How well do first-principles methods describe K2SrP4O12 (I-4)?

Density: calculated: r2SCAN 2.84 g/cm³; PBE 2.67 g/cm³; PBE0 2.76 g/cm³; HSE06 2.75 g/cm³ | measured: 2.838 g/cm³ (tetragonal, X-ray diffraction)
Volume: calculated: PBE0 15.26 Å³/atom; HSE06 15.3 Å³/atom; r2SCAN 14.81 Å³/atom; PBE 15.78 Å³/atom | measured: 14.83 Å³/atom (diffraction); 14.74 Å³/atom (296 K, diffraction)